Computed values

[r²SCAN+rVV10] NaMo3Te3 (P63/m), (31-40) surface (remark: perhaps lowered by a distortion): surface energy γ = 0.32 J/m^2
[r2SCAN] (0 1 0) Au3Dy2Ga5 surface (Cmc21): vacuum work function = 4.49 eV
[r2SCAN] C14 Laves phase Ni2U: G-modulus = 59 GPa, Young's modulus E = 156 GPa
[HSE06] CoCu3P12Si8 (P1): calculated E_g = 0.94 eV
[DD-r²SCANH with spin-orbit coupling] BaP8 (P-1): calculated E_g = 1.42 eV
[r2SCAN] Cu2Zn (P-3m1): bulk modulus B_0 = 140 GPa
[r2SCAN] Ta2CuGa3 (P63/mmc), (11-20) surface: surface energy γ = 1.72 J/m^2
[HSE06] Cu2O2Pb (C2/c): calculated E_g = 1.83 eV; vs measured: band gap = 1.7 eV (powder, optical measurement)
[r²SCAN+rVV10] Ba2Ga5Zn3 (P-4m2): G-modulus = 38 GPa, Young's modulus E = 93 GPa
[r²SCAN+rVV10] AsBiGa2 (I-42d): ρ = 6.60 g/cm3, crystal binding energy relative to isolated atoms = 3.10 eV/atom, density of states at the Fermi level = 0.00 per eV per atom
[HSE06] NaPrO2 (I41/amd) (remark: 4f levels left out): calculated minimum direct band gap = 4.78 eV
[PET-MAD] Ni2SiO4 (Pnma), (100) surface: ΔE_ads of undissociated CH4 (relaxed and computed with an ML potential) = -0.27 eV